First-principles data

| Compound | Space group | System | Theory | Remark | Maximum local spin moment [μ_B] | experimental value |
|---|---|---|---|---|---|---|
| NiClI | - | 2D sheet | vdW-DF2 | - | 1.385 | - |
| CoAl₂O₄ spinel | - | - | WC | not the ground state | 2.571 | ordered moment 1.9 μB (spinel, for Co, 3 K, neutron powder diffraction) |
| SrFe₂Si₂O₈ | P-3 | - | PBE+U | - | 4.270 | - |
| Sr2VCrO5 | Ima2 | - | PBE+U | - | 2.920 | - |
| Ca3Mn2TiO8 | P1 | - | r2SCAN meta-GGA | - | 3.720 | - |
| Ba₂GaFeO₄F₂ | I4/mmm | constrained to the Ba₂ScGaO₄F₂ lattice | r2SCAN meta-GGA | - | 4.076 | - |
| NiWO₄ | P2/c | - | HSEsol | - | 1.703 | ordered moment 2.25 μB (single crystal, for Ni, single-crystal neutron diffraction) |
| MnTi₂PbO₆ | R3 | - | r2SCAN meta-GGA | - | 4.498 | - |
| Sr₂VGe₂O₈ | P4bm | - | PBE+U | - | 1.040 | - |
| Eu₃Mg₃Sb₄ | I-43d | - | PBE+U | - | 6.760 | - |
| BiFeO₃ | R3c | under biaxial strain of +1% in the (0001) plane | LDA+U | not the ground state | 4.145 | BiFeO3 (R3c): ordered moment 3.9 μB (for Fe, give or take 0.2, including the spin that spreads onto neighbouring oxygen, at 5 K, by inelastic neutron scattering, on a single crystal) |
| BaGd₂PdO₅ | P4/mbm | - | PBE+U | - | 6.840 | - |